Simulation summary

r2SCAN+D4 run on monoclinic scandium(III) sulfide [No. 12] finished: volume per atom = 21 A^3/atom
r²SCAN run on monoclinic N1 Nd5 Se4 [No. 12], (131) surface plane finished: electron work function = 2.5 eV
r²SCAN run on orthorhombic As1 In2 O8 V1 [No. 26] finished: volumetric mass density = 4.95 g cm⁻³, E_compound − E_competing phases = 12 meV per atom, atomisation energy per atom = 4.85 eV per atom
r²SCAN run on Au7Hg [P-6m2], (10-10) surface finished: E_surf = 0.7 J/m^2
RPBE run on orthorhombic In3 La7 O2 [No. 65], (010) surface plane finished: RPBE ΔE_ads(*N) = -0.63 eV
r²SCAN run on tetragonal Cs2 F4 Mg1 [No. 139] finished: volumetric mass density = 4.72 g cm⁻³, E_compound − E_competing phases = 3 meV per atom, atomisation energy per atom = 4.28 eV per atom
r2SCAN+rVV10 run on orthorhombic gallium arsenate [No. 20] finished: bulk elastic modulus = 22 GPa
band alignment (HSE06, as a correction to r2SCAN+rVV10) run on tetragonal Al1 Be1 Li1 Mg1 Te4 [No. 82], (110) surface plane, against: water (remark: from the mean of two faces 0.3 eV apart; about 0.5 eV more on a face of like energy) finished: HSE06 driving force for photocatalytic H₂ evolution at pH 7 = 0.98 eV
r2SCAN+rVV10 run on CsNaLu2Te4 [R-3m] finished: ΔH_f = -1.5 eV per atom
r2SCAN+rVV10 run on hexagonal Ga1 Ge1 Hf2 Te2 [No. 194] finished: volume per atom = 24 A^3/atom
HSE06 run on trigonal Cl1 N1 Zn2 [No. 164] finished: calculated E_g (direct) = 1.27 eV [experiment: Cl1 N1 Zn2 (Pna21): band gap 3.21 eV]
r²SCAN run on cubic Co3 Fe1 Ge2 Ti2 [No. 224], neutral Fe vacancy, μ_Fe at the Fe-rich limit finished: formation enthalpy = -0.3 eV